compound	space group	case	lab value	method	remark	result
Mo₃TlN	Pm3̄m, #221	-	-	GGA-PBE	-	K0 229 GPa
RbBi₂	Fd3̄m, #227	-	-	PBEsol+D3(BJ)	doubtful: the k-mesh, or the interpolation on it, may be too coarse	electronic DOS in a window of about ±0.2 eV centered on the Fermi energy 0.652 states/eV per atom
Nb₄AlTe₈	F4̄3m, #216	-	-	optB88-vdW	doubtful	electronic DOS in a window of about ±0.4 eV centered on the Fermi energy 0.595 states/eV per atom
RuO2	P42/mnm	-	-	WC	-	electronic DOS in a window of about ±0.2 eV centered on the Fermi energy 0.589 states/eV per atom
R8 Si	R-3	at 7.5 GPa	Si (Fd-3m) at ambient pressure: volume 20.02 Å³/atom (300 K, diffraction)	GGA-PBE	-	average volume per atom 16.9 Å^3/atom
HZO	P4̄m2, #115	-	-	r²SCAN	without LO-TO splitting	highest phonon wavenumber at q = 0 (without LO–TO splitting) 666 cm-1
TaNb₂PO₁₀	Pm, #6	-	-	r²SCAN	-	average volume per atom 15.2 Å^3/atom
TlNaI₂	P4/mmm, #123	-	-	LDA	-	lowest zone-centre optic mode frequency (negative when imaginary) 30.02 cm-1
Fe₃GaN	Pm3̄m, #221	-	-	WC	-	electronic DOS in a window of about ±0.2 eV centered on the Fermi energy 1.138 states/eV per atom; degree of spin polarisation around EF -12.03 %; highest spin magnetic moment among all atomic sites 1.431 μ_B
LiHgAs₃O₆	R3, #146	-	-	GGA-PBEsol	-	hole effective mass (harmonic mean over directions) 1.473 mₑ; Hill-averaged shear modulus GH 11.04 GPa; E_VRH 28.51 GPa; stiffness matrix element C11 41.02 GPa; stiffness matrix element C12 22.51 GPa
CdHgSe₂	P4̄m2, #115	-	-	CHGNet 0.3.0 (machine-learned potential)	-	average volume per atom 30.3 Å^3/atom
hexagonal niobium diboride	-	-	Young's modulus 630 GPa	PET-MAD-S 1.6 (machine-learned potential)	-	Hill-averaged shear modulus GH 161.5 GPa; E_VRH 381.0 GPa; stiffness matrix element C11 430.4 GPa; stiffness matrix element C12 72.87 GPa; stiffness matrix element C13 127.6 GPa; stiffness matrix element C33 282.4 GPa
Ba₂SrHfTi₂O₉	Cmmm, #65	+1% biaxial strain in the (001) plane	-	LDA	-	calculated energy gap 2.01 eV
nickel gallium sulfide	C2/m, #12	-	-	rev-vdW-DF2	-	highest spin magnetic moment among all atomic sites 1.053 μ_B
Mn₃Fe₃Sn₂N₂	P4̄m2, #115	-	-	PET-OMat-S (machine-learned potential)	without LO-TO splitting	highest phonon wavenumber at q = 0 (without LO–TO splitting) 543 cm-1
HfTiO4	P-4m2	-	HfTiO4 (Pbcn): density 7.21 g/cm³	r²SCAN	-	a 3.476 Å; c-axis length 5.160 Å; density ρ 7.731 g/cm³; mean nearest-neighbor separation 1.976 Å; minimum first-shell coordination distance d_min of Hf 1.998 Å; longest Hf–neighbour distance in the first coordination sphere 1.998 Å